DFT results

Formula	Symmetry	System	Theory	Remark	Result	measured
FeB-type TiSi	Pnma	(001) surface, 9.9 Å film	PBEsol	-	surface energy per unit area 2.71 J/m2	-
RhCu	P-6m2	(11-20) surface, 8.0 Å film	LDA	doubtful: it includes the strain energy of another functional's geometry	surface energy per unit area 2.29 J/m2	-
trigonal In3GaAl2Sb6	P3m1	neutral antisite In on the Sb sublattice (next to 4 Al), 36-atom cell, from the pure elements	r2SCAN	doubtful	defect formation energy 2.04 eV	-
rock-salt CsCl	Fm-3m	-	PBE	-	cell volume per atom 44.0 Å³ per atom	volume = 43.24 Å³/atom (diffraction)
tetragonal SnSe2	I-42d	-	PBE+D3(BJ)	doubtful: it includes the strain energy of another functional's geometry	E_form -0.26 eV atom⁻¹	SnSe2 (P-3m1): formation enthalpy = -124.7 kJ/mol (298 K)
zinc-blende InSb	F-43m	-	PET-MAD-S 1.6 (machine-learned potential)	-	E_form -0.24 eV atom⁻¹	formation enthalpy = -30.5 kJ/mol
cubic Ag	Fm-3m	Fe substitutional, 1 in 27	WC	doubtful	density of electronic states g(E) within roughly 0.4 eV on either side of the Fermi level 0.392 states/eV per atom	-
TiReSi	P-62m	(10-10) surface, 19.5 Å film	PBEsol	-	surface energy per unit area 3.04 J/m2	-